First-principles data

orthorhombic VWGe2Si2 (space group Amm2, orthorhombic) by r²SCAN => volume 13.9 Å3/atom
hexagonal SnO2 (tin oxide) (space group P6222, hexagonal), P = 6 GPa by optB88-vdW (remark: doubtful: it relaxed to a cell whose proportions differ from the given one's by over 8%) => volume 18.6 Å3/atom; vs experimental value: SnO2 (P42/mnm) at ambient pressure: volume = 11.92 Å³/atom (diffraction)
MnFePt3Ni3 (space group P-4m2) by vdW-DF2 => volume 14.6 Å3/atom
ScB3N4 (space group Cm) by SevenNet-l3i5 (machine-learned potential) => volume 8.5 Å3/atom
HfTi3O8 (space group Immm), +0.75% biaxial strain in the (001) plane by AM05 => volume 11.0 Å3/atom
IrMoO5 (space group Amm2), +2.4% biaxial strain in the (001) plane by LDA => volume 13.1 Å3/atom
cubic PtAs2 (platinum arsenide) (space group Pa-3, cubic) by r²SCAN => volume 18.1 Å3/atom; vs experimental value: volume = 17.71 Å³/atom (diffraction)
zinc-blende AlP by PBE+D3 => volume 20.6 Å3/atom
rhombohedral MgZnSe2 (magnesium zinc selenide) (space group R3m, rhombohedral), P = 1.5 GPa by PBEsol+D3(BJ) => volume 22.9 Å3/atom
trigonal TiWN (titanium tungsten nitride) (space group P31m, trigonal), (0001)-plane biaxial strain: +1.2% by GGA-PBE => volume 12.4 Å3/atom
rhombohedral KLiBi2O6 (potassium lithium bismuth oxide) (space group R32, rhombohedral), ε_[1-100] = -3%, uniaxial by LDA => volume 13.2 Å3/atom
Sn2TiNbO6 (space group P4/mmm) by MACE-MPA-0 (machine-learned potential) => volume 13.3 Å3/atom
orthorhombic InGa2P3 (indium gallium phosphide) (space group Imm2, orthorhombic) by GGA-PBEsol => volume 21.7 Å3/atom
tetragonal HfZr2N3 (hafnium zirconium nitride) (space group I4/mmm, tetragonal), ε_[001] = +1.6%, uniaxial by SevenNet-0 (machine-learned potential) => volume 12.2 Å3/atom
hexagonal SrMnO3 (space group P63/mmc, hexagonal), (0001)-plane biaxial strain: -4.5% by CHGNet 0.3.0 (machine-learned potential) (remark: not the ground state) => volume 11.5 Å3/atom; vs experimental value: unstrained SrMnO3 (P63/mmc): volume = 11.64 Å³/atom (diffraction)
WMo3S8 (space group Imm2) by PET-OMat-S+D3(BJ) (machine-learned potential) => volume 17.5 Å3/atom
tetragonal Al2AsSb (space group P4/mmm, tetragonal) by GGA-PBEsol => volume 20.8 Å3/atom
FeB-type TiSi (space group Pnma, orthorhombic), (001)-plane biaxial strain: +2.4% by GGA-PBEsol => volume 15.0 Å3/atom
CaMgAsCl (space group Pmm2) by GGA-PBE => volume 24.7 Å3/atom
CrB-type ScSi (space group Cmcm) by GGA-PBE => volume 18.1 Å3/atom
trigonal Rb2PtF6 (rubidium platinum fluoride) (space group P-3m1, trigonal) by PET-OMat-S (machine-learned potential) => volume 17.6 Å3/atom
Co4FePt3 (space group I4/mmm) by PET-OMat-S (machine-learned potential) => volume 13.0 Å3/atom
rhombohedral In2Pd3Ge (indium palladium germanide) (space group R-3m, rhombohedral) by SevenNet-0 (machine-learned potential) => volume 17.8 Å3/atom
MgCdO2 (space group P3m1) by MACE-MPA-0 (machine-learned potential) => volume 14.5 Å3/atom
orthorhombic NiCuSi2 (nickel copper silicide) (space group Pmn21, orthorhombic) by GGA-PBEsol => volume 12.6 Å3/atom
monoclinic Hf3ZrO8 (hafnium zirconium oxide) (space group C2/m, monoclinic) by LDA => volume 12.2 Å3/atom
Ga2NP (space group P-6m2) by rVV10 => volume 20.7 Å3/atom
tetragonal SnHfO2S (space group P4/mmm, tetragonal), P = 2 GPa by GGA-PBEsol => volume 16.6 Å3/atom
BaSrZr2O6 (space group R3m) by MACE-MPA-0 (machine-learned potential) => volume 15.1 Å3/atom
tetragonal SnGeTe2 (space group P4/mmm, tetragonal), (001)-plane biaxial strain: +3% by PET-OMat-S (machine-learned potential) => volume 31.8 Å3/atom
tetragonal WSe3 (tungsten selenide) (space group P4/mbm, tetragonal) by GFN1-xTB (tight binding) (remark: doubtful: it relaxed to a cell whose proportions differ from the given one's by over 8%) => volume 33.0 Å3/atom
monoclinic MoCr3O8 (molybdenum chromium oxide) (space group P2/m, monoclinic), ε_[001] = -1.6%, uniaxial by PET-OMat-S (machine-learned potential) => volume 10.5 Å3/atom